SCAN+rVV10 gives magnesium selenide (R3m, no. 160) (+1% [1-100] uniaxial strain) a strain-induced change in total energy of 0.360 meV atom⁻¹ and a tension-positive uniaxial stress of 0.483 GPa.
DFT-r2SCAN gives Bi1 S2 Sc1 (C2/c, no. 15) a volume of 25 Å3/atom.
DFT-HSE06 predicts that Cu3 Mg1 S2 Te2 (R3m, no. 160) (remark: doubtful: it includes the strain energy of another functional's geometry) has a formation energy of -0.4 eV/atom.
rev-vdW-DF2 predicts that Y2RuNi (P4/mmm) has a formation energy of -0.4 eV/atom.
r2SCAN+rVV10 predicts that Mn3Si2Al (Cmmm) (on the lattice of Mn3Ga2Al) has a density of electronic states g(E) within roughly 0.2 eV on either side of the Fermi level of 0.611 states/eV per atom, a spin polarization P close to the Fermi level of 4.98 % and a largest local spin magnetic moment μ_spin of 2.810 Bohr magnetons.
DFT-PBEsol gives RbNaAuSb (Ama2) (remark: doubtful) an average high-frequency dielectric constant of 9.770 and an orientationally averaged refractive index in the long-wavelength limit of 3.126.
MACE-MPA-0 (machine-learned potential) predicts that PbSe2 (I4/mcm) (at 1 GPa) (remark: without LO-TO splitting) has a highest optical phonon frequency at Γ of 208 cm-1.
DFT (LDA) gives LaSc2Si3 (P4/mmm) a density of electronic states g(E) within roughly 0.2 eV on either side of the Fermi level of 0.787 states/eV per atom.
DFT-r2SCAN predicts that ordered MgS0.5Te0.5 (P3m1, no. 156) (at p = 1 GPa) has a lowest optical phonon frequency at Γ (imaginary shown as negative) of 65.00 cm-1, a lattice thermal conductivity (κxx + κyy + κzz)/3 at 300 K of 12.13 W m-1 K-1, a κ_lat ⊥ c at 300 K of 13.24 W m-1 K-1, a κph ∥ c at 300 K of 9.909 W m-1 K-1 and a mean κ_lat of the monoisotopic crystal at T = 300 K of 12.79 W m-1 K-1.
WC predicts that Ge3 Pt1 Sr1 (I4mm, no. 107) has a volume of 20 Å3/atom.
AM05 predicts that Co1 Mg2 O6 Sr3 (C2, no. 5) has a volume of 15 Å3/atom.
PET-OMAD-S (machine-learned potential) gives chalcopyrite magnesium silicon phosphide an elastic constant C44 of 48.04 GPa, a Poisson's ratio from the Hill-averaged bulk and shear moduli of 0.316, a polycrystalline P-wave velocity of 7.094 km/s, a S-wave velocity of the polycrystalline material of 3.676 km/s and a θD from the mean sound velocity of 446.1 K.
rev-vdW-DF2 gives Sn2 Te6 Ti1 (C2/m, no. 12) a formation energy of -0.3 eV/atom.
DFT-HSE06 predicts that Ge3SnS2Se2 (Cmmm) has a formation energy of -0.2 eV/atom.
LAK predicts that CaAl2Si2-type BaCd2As2 (at p = 1 GPa) has a volume of 29 Å3/atom.
PET-OMAD-S (machine-learned potential) gives Au2 Cu1 S4 Sb1 (I-42m, no. 121) a bulk modulus B of 75 GPa.
GAM predicts that La1 Ni2 Ti1 (Amm2, no. 38) has a formation energy of 0.0 eV/atom.
DFT-r2SCAN gives Cu2 S3 Si1 (Cmc21, no. 36) (+2.25% (010) biaxial strain) a strain-induced change in total energy of 8.760 meV atom⁻¹ and an average of the two in-plane principal stresses (tension taken as positive) of 3.498 GPa.
evGW@r2SCAN gives Mg4 Pb1 Se3 Te2 (Cm, no. 8) a computed Eg of 3.0 eV.
DFT-r2SCAN gives C1 Ga1 W2 (P63/mmc, no. 194) a density of electronic states g(E) within roughly 0.2 eV on either side of the Fermi level of 0.503 states/eV per atom.
Measurements on Al1 Ga2 N3 (alloy, P63mc) find a band gap of 4.09 eV (film, photoluminescence peak). DFT-PBEsol gives Al1 Ga2 N3 (P3m1, no. 156) (uniaxial ε_[0001] = +3%, ε⊥ = 0) a computed minimum direct energy gap of 2.005 eV.
DFT-r2SCAN gives N1 P1 Sc2 (P4/mmm, no. 123) (at p = 1.5 GPa) a cell length a of 3.483 Å, a cell length c of 4.971 Å, a theoretical density of 3.715 g cm⁻³, a nearest-neighbor distance averaged over all atoms of 2.463 Å, a min. N–1NN distance of 2.463 Å and a longest N–X distance (X = first-shell neighbor) of 2.485 Å.
HSE12s predicts that MnSn4 (Fmmm) has a net magnetization of 0.0 μB/atom.
r2SCAN+D3(BJ) gives germanium ditelluride (P21/c, no. 14) (at p = 6 GPa) a lowest optical phonon frequency at Γ (imaginary shown as negative) of 31.66 cm-1.